Calculated properties

We ran OFR2 on GaRhSr in P4/nmm, No. 129 (-1.5% biaxial strain in the (001) plane) and found that its electronic DOS in a window of about ±0.2 eV centered on the Fermi energy is 0.349 states/eV per atom, its strain energy per atom is 4.874 meV atom⁻¹ and its average of the two in-plane principal stresses (tension taken as positive) is -1.808 GPa.

We ran PBEsol on Ba2SiO4 in I4/mmm, No. 139 (remark: doubtful: two programs disagree under PBEsol) and found that its lowest ω_opt(Γ) (< 0 if imaginary) is -172.7 cm⁻¹.

In the lab, Mg0.5Zn0.5O (alloy, P63mc) shows a band gap of 4.5 eV (film). We ran HSE06 on ordered Mg0.5Zn0.5O in P4/nmm, No. 129 (at 2 GPa) and found that its computed energy band gap is 3.8 eV.

When Al3BAs3Sb in P3m1 (on the lattice of Al3BP3Sb) is calculated with MACE-MPA-0 (machine-learned potential), the lowest ω_opt(Γ) (< 0 if imaginary) is 43.01 cm⁻¹.

When YLaSrF8 in C2, No. 5 is calculated with PET-MAD-S 1.6+D3(BJ) (machine-learned potential), the volume per atom is 14 Å^3/atom.

When SnIrRuTi in I-4m2, No. 119 is calculated with PBEsol, the volume per atom is 15 Å^3/atom.

We ran HSE06 on Ge3C5 in P1, No. 1 and found that its volume per atom is 12 Å^3/atom.

We ran MACE-MPA-0 (machine-learned potential) on SnPb3Se3Te in R3m, No. 160 and found that its volume per atom is 31 Å^3/atom.

When Hg2BeMgS4 in I-42m, No. 121 is calculated with r²SCAN (remark: without LO-TO splitting), the highest-frequency Γ mode without LO–TO splitting is 478 cm⁻¹.

When In3AuBa in I4mm, No. 107 (+1% biaxial strain in the (110) plane) is calculated with PBEsol (remark: without LO-TO splitting), the highest-frequency Γ mode without LO–TO splitting is 148 cm⁻¹.

When ordered Cd0.75Hg0.25S0.75Se0.25 in R3m, No. 160 is calculated with PBEsol, the second-order elastic constant C13 is 42.09 GPa, the second-order elastic constant C33 is 91.43 GPa, the second-order elastic constant C44 is 14.26 GPa, the Poisson's ratio (Hill) is 0.371, the polycrystalline P-wave velocity is 3.741 km s⁻¹ and the shear sound speed (polycrystalline) is 1.695 km s⁻¹.

When Zn3SeTe2 in I-4m2, No. 119 is calculated with Stillinger-Weber (force field), the compression modulus is 67 GPa.